Cd4HgS4Te (Imm2)
functional: PBEsol
remark: without LO-TO splitting
highest zone-center phonon: 271 cm⁻¹

KNa2VO4 (I-42m), external pressure of 7.5 GPa
functional: LDA+U
remark: without LO-TO splitting
highest zone-center phonon: 858 cm⁻¹

HfAuCl6 (P-1)
functional: r2SCAN+D3(BJ)
remark: without LO-TO splitting
highest zone-center phonon: 352 cm⁻¹

Na2Cu2ZrSe4 (C2/m), at the lattice parameters of Na2Cu2ZrS4
functional: r2SCAN
remark: without LO-TO splitting
highest zone-center phonon: 254 cm⁻¹

TaW (Cmmm)
functional: PET-OMAD-S (machine-learned potential)
remark: without LO-TO splitting
highest zone-center phonon: 193 cm⁻¹

TlMgRhI6 (P312)
functional: PET-MAD-S 1.6 (machine-learned potential)
remark: without LO-TO splitting
highest zone-center phonon: 212 cm⁻¹

RbMg4SbBi2 (P4/mmm)
functional: SevenNet-l3i5 (machine-learned potential)
remark: without LO-TO splitting
highest zone-center phonon: 209 cm⁻¹

ScPdNi4 (F-43m), +3% strain along the [110] axis, no transverse cell relaxation
functional: r2SCAN
remark: without LO-TO splitting
highest zone-center phonon: 345 cm⁻¹

MgB2GeN4 (I-42m), +2.4% uniaxial deformation along [100]
functional: r2SCAN
remark: without LO-TO splitting
highest zone-center phonon: 930 cm⁻¹

HfTaGaC (P-3m1), under biaxial strain of +1% in the (11-20) plane, other dimensions fixed
functional: r2SCAN
remark: without LO-TO splitting
highest zone-center phonon: 635 cm⁻¹

AgAuSn (I4mm)
functional: HSE06
remark: without LO-TO splitting
highest zone-center phonon: 151 cm⁻¹

CdAlSbSe (R3m), under biaxial strain of -3% in the (0001) plane, other dimensions fixed
functional: MACE-MPA-0+D3(BJ) (machine-learned potential)
remark: without LO-TO splitting
highest zone-center phonon: 355 cm⁻¹

Cu7Si (Fm-3m)
functional: HSE06
remark: without LO-TO splitting
highest zone-center phonon: 268 cm⁻¹

Ge2Si3C2 (R3m), external pressure of 2 GPa
functional: PBEsol
remark: without LO-TO splitting
highest zone-center phonon: 777 cm⁻¹

BeMg3SeTeS2 (Cm), +1.6% uniaxial deformation along [010]
functional: r2SCAN
remark: without LO-TO splitting
highest zone-center phonon: 485 cm⁻¹

Ga3As2Sb (P3m1)
functional: PET-OMAD-S (machine-learned potential)
remark: without LO-TO splitting
highest zone-center phonon: 251 cm⁻¹

YAgZn2 (Fm-3m)
functional: PBEsol
remark: without LO-TO splitting
highest zone-center phonon: 205 cm⁻¹

Al4GeSnO10 (Amm2)
functional: PBEsol
remark: without LO-TO splitting
highest zone-center phonon: 871 cm⁻¹

rhombohedral S
functional: r2SCAN+D3(BJ)
remark: without LO-TO splitting
highest zone-center phonon: 473 cm⁻¹
measured: highest zone-centre phonon = 471 cm⁻¹ (183 K, Raman)

GeBi2S4 (R-3m), external pressure of 1.5 GPa
functional: LDA
remark: without LO-TO splitting
highest zone-center phonon: 281 cm⁻¹

MgCd3STe3 (P3m1)
functional: MACE-MPA-0 (machine-learned potential)
remark: without LO-TO splitting
highest zone-center phonon: 263 cm⁻¹

LiAgGa2Te4 (I-4), +3.6% strain along the [110] axis, no transverse cell relaxation
functional: HSE06
remark: without LO-TO splitting
highest zone-center phonon: 288 cm⁻¹

YIn2AlN4 (Cmmm)
functional: SevenNet-0 (machine-learned potential)
remark: without LO-TO splitting
highest zone-center phonon: 575 cm⁻¹

BeZn3Te4 (P-43m), under biaxial strain of +1.5% in the (111) plane, other dimensions fixed
functional: PBEsol
remark: without LO-TO splitting
highest zone-center phonon: 417 cm⁻¹